Q: What does MACE-MPA-0+D3(BJ) (machine-learned potential) give for Sn2SiGeO8 (Imm2)?
A: The energy relative to the composition-weighted average of SnGeO₄ and SnSiO₄ in their I41md forms is 1.691 meV atom⁻¹.

Task: estimate the PBE result for C54 TiSi₂ (Fddd, #70).
Answer: cell parameter a 4.803 Å, cell length b 8.263 Å, lattice parameter c 8.567 Å, ρ 4.064 g/cm³, mean distance to the closest neighbouring atom 2.542 Å and shortest interatomic distance 2.534 Å
Experimentally, it has a = 4.8, b = 8.268, c = 8.552 Å (diffraction, on the paper's own axes) and a density of 4 g/cm³ (300 K).

Q: What does PET-MAD-S 1.6 (machine-learned potential) give for monoclinic Nb₂Se₃ (P2₁/m, #11)?
A: The heat of formation is -1.00 eV atom⁻¹.

Q: What does PBEsol give for TlInS2-II (R-3m)?
A: The V/N is 23.3 Å^3/atom.
Experimentally, it has a volume of 23.39 Å³/atom (diffraction).

Task: estimate the r2SCAN+rVV10 result for a sheet of rhombohedral GeSb₂Se₄ (R3m, #160) (thickness 1 layer) (remark: doubtful).
Answer: electron affinity χ 4.71 eV

Task: estimate the PBE result for a (001)-oriented monoclinic Ta₃Ge₂Si₄ surface (C2, #5) (6.7 Å thick film).
Answer: density of electronic states g(E) within roughly 0.2 eV on either side of the Fermi level 0.803 states/eV per atom

Task: estimate the LDA result for Se substituting for P in MgHfP2 (R-3m) (1 in 14).
Answer: substitution energy E_sub -0.90 eV

Q: What does LDA give for a (010)-oriented orthorhombic CsI₃ surface (Pnma, #62) (17.0 Å thick film) (remark: doubtful: it includes the strain energy of another functional's geometry)?
A: The surface energy per unit area is 0.12 J m⁻².

Q: What does PBE give for v_Si (q = 0) in orthorhombic GeSiO₄ (C222₁, #20) (24-atom supercell)?
A: The average outward displacement of the defect's nearest neighbors is -0.242 Å and the largest host-atom relaxation distance is 0.542 Å.

Task: estimate the r²SCAN result for Hf_Ti (14-fold site) in hexagonal NbTi₅ (P6/mmm, #191) (1 out of 30).
Answer: substitution energy E_sub 0.08 eV

Task: estimate the PBEsol+D3(BJ) result for a (100) film of SiO2 (about 13 Å thick).
Answer: electron affinity χ 4.04 eV

Q: What does MEAM (force field) give for a (112̄0)-oriented trigonal CoFe₂Mn surface (P3m1, #156) (3.7 Å thick film) (remark: doubtful: the cells may differ in a second way, such as a distortion that only some of them made, so their differences needn't come from the stated change)?
A: The surface energy per unit area is 2.13 J m⁻².